First-principles data

vdW-DF-cx gives TlAgTe$_2$ [I$\bar{4}$m2] an average volume per atom of 28.0 Å³/atom. Experiment gives TlAgTe2 (I-4m2) a volume of 29.23 Å³/atom (diffraction).